Calculated properties

| formula | space group | system | functional | remark | result | expt. |
|---|---|---|---|---|---|---|
| Cs3PS3 | No. 160 | uniaxial [1-100] strain of -0.75% | DD-RSH-CAM | - | theoretical minimum direct energy gap 4.431 eV | - |
| CaMgLuWO6 | No. 8 | - | HSE06 | - | theoretical E_gap 0.0 eV | - |
| Sc4Ga3Si5 | No. 8 | - | PBEsol | - | average volume per atom 17 A^3/atom | - |
| CaPbO2S | No. 99 | - | PBEsol | - | formation energy -1.6 eV atom⁻¹ | - |
| ZrPtSn | F-43m | +3% uniaxial strain along [001] | r2SCAN | without LO-TO splitting | maximum zone-center phonon frequency (no LO-TO splitting) 193 1/cm | - |
| cubic Hf3N4 | No. 220 | uniaxial [110] strain of +3% | PBEsol | without LO-TO splitting | maximum zone-center phonon frequency (no LO-TO splitting) 675 1/cm | - |
| RhPdZnAl | No. 99 | - | WC | - | D(E) averaged from about 0.2 eV below to about 0.2 eV above E_F 0.319 states/eV per atom; ⟨v_F⟩ 5.771 10⁵ m/s | - |
| NiPtCl6 | R-3 | - | optB86b-vdW | - | magnetic moment per atom 0.3 Bohr magnetons per atom | - |
| CsRb3AuI2Cl | No. 6 | - | r2SCAN | doubtful | conduction-band effective mass 0.79 m0 | - |
| Sr2BiSbO6 | No. 148 | - | HSE06 | without LO-TO splitting | maximum zone-center phonon frequency (no LO-TO splitting) 700 1/cm | - |
| LiLuRuH6 | No. 216 | - | PBEsol | - | static relative permittivity 13 | - |
| NaScS2O8 | No. 164 | - | PBE0-1/3+SOC | - | theoretical E_gap 7.8 eV | - |
| BaTl2 | No. 74 | - | SevenNet-l3i5 (machine-learned potential) | - | lowest zone-centre optic mode frequency (negative when imaginary) 11.65 1/cm | - |
| orthorhombic Ag3Sn | - | -2% biaxial strain parallel to (001) | HSE06 | - | average volume per atom 19 A^3/atom | unstrained Ag3Sn (Pmmn): volume = 18.49 Å³/atom (diffraction) |
| Sr2Nb2O7 | No. 12 | - | PBEsol | - | bulk elastic modulus 84 GPa | - |
| ordered Mg0.75Zn0.25O | No. 166 | uniaxial [1-100] strain of +1.6% | r2SCAN | - | strain energy E_s 2.047 meV per atom; uniaxial tensile stress (negative in compression) 4.531 GPa | - |
| Sc2SbTe | No. 123 | - | SCAN+rVV10 | - | average volume per atom 25 A^3/atom | - |
| TiWPt6 | No. 187 | - | HSE06 | - | theoretical E_gap 0.0 eV | - |
| ordered Mg0.5Hg0.5S | No. 166 | - | SG4 | - | theoretical E_gap 1.6 eV | - |
| Mo2AlC MAX phase | No. 194 | - | PBEsol | - | formation energy -0.2 eV atom⁻¹ | - |
| Ge3N4 | I-43d | - | r2SCAN | doubtful: two programs disagree under PBEsol | lattice thermal conductivity at 300 K, averaged over x, y and z 80.26 W/m·K; orientation-averaged phonon thermal conductivity at 300 K for isotopically pure material 92.99 W/m·K | - |
| EuMn2Sb2 | No. 156 | - | MACE-MPA-0 (machine-learned potential) | - | formation energy -0.2 eV atom⁻¹ | - |
| CuZnGe | F-43m | on the lattice of AuZnGe | SevenNet-l3i5 (machine-learned potential) | without LO-TO splitting | maximum zone-center phonon frequency (no LO-TO splitting) 127 1/cm | - |
| RhNiZn2 | No. 139 | - | PBEsol | - | D(E) averaged from about 0.4 eV below to about 0.4 eV above E_F 0.435 states/eV per atom | - |
| Mo2Ru | No. 139 | - | PBEsol | - | bulk elastic modulus 285 GPa | - |
| CsKLi2Te2 | No. 99 | - | r2SCAN | - | formation energy -1.3 eV atom⁻¹ | - |
| AgTl3As2Se2 | No. 115 | - | PET-OMAD-S (machine-learned potential) | - | bulk elastic modulus 46 GPa | - |
| YTiHfIr2 | No. 119 | - | r2SCAN | - | formation energy -0.9 eV atom⁻¹ | - |
| Ir2Ni | P-3m1 | +2% uniaxial strain along [11-20] | HSE06 | - | average volume per atom 14 A^3/atom | - |
| ordered GaP0.8Sb0.2 | No. 119 | - | r2SCAN | - | theoretical E_gap 1.1 eV | - |
| MgCd3S2Se2 | R3m | - | HSEsol | - | theoretical E_gap 0.9 eV | - |
| AlInGa4P4Sb2 | No. 5 | - | HSE06 | - | formation energy -0.4 eV atom⁻¹ | - |